Lattice constant a: theory against experiment

CH6F6N3P (R-3m)
- expt.: 8.294 Å (diffraction)
- calculated, HSE06+D3: 8.243 Å

TiS2 (P-3m1)
- expt.: 3.407 Å (C6 (CdI2 type), 298 K, near-stoichiometric, slightly Ti-rich)
- expt.: 3.408 Å (CdI2 type)
- expt.: 3.4 Å (CdI2 type)
- calculated, rVV10: 3.44 Å
- calculated, PBE+D3(BJ): 3.357 Å

Ba3ZnTa2O9 (P-3m1)
- expt.: 5.788 Å (powder XRD)
- expt.: 5.779 Å (perovskite, hexagonal cell, ceramic, sintered 1350 C, 120 h)
- expt.: 5.787 Å (perovskite, hexagonal cell, ceramic, sintered 1550 C, 2 h)
- expt.: 5.781 Å (1:2 ordered hexagonal perovskite)
- calculated, r2SCAN: 5.79 Å

CaAuAs (P63/mmc)
- expt.: 4.378 Å (hexagonal, powder XRD)
- calculated, PBEsol: 4.385 Å
- calculated, r2SCAN: 4.412 Å

filled skutterudite CaFe4Sb12
- expt.: 9.14 Å (powder, 3 K, diffraction)
- calculated, r2SCAN: 9.161 Å
- calculated, PBE: 9.196 Å
- calculated, PBE0: 9.247 Å
- calculated, HSE06: 9.27 Å
- calculated, LDA: 8.988 Å

SmOBr (P4/nmm)
- expt.: 3.945 Å (diffraction)
- expt.: 3.95 Å (PbFCl type)
- expt.: 3.952 Å (PbFCl type)
- calculated, rev-vdW-DF2: 3.961 Å
- calculated, PBEsol: 3.897 Å

HoTl3 (Pm-3m)
- expt.: 4.667 Å (ordered Cu3Au type)
- calculated, PBEsol: 4.698 Å

C15 GdPt2
- expt.: 7.635 Å (MgCu2 type, X-ray diffraction)
- expt.: 7.577 Å (C15 Cu2Mg type)
- expt.: 7.637 Å (MgCu2 type)
- expt.: 7.634 Å (diffraction)
- calculated, r2SCAN: 7.676 Å
- calculated, PBE: 7.726 Å
- calculated, LDA: 7.559 Å
- calculated, PBE0: 7.678 Å
- calculated, HSE06: 7.674 Å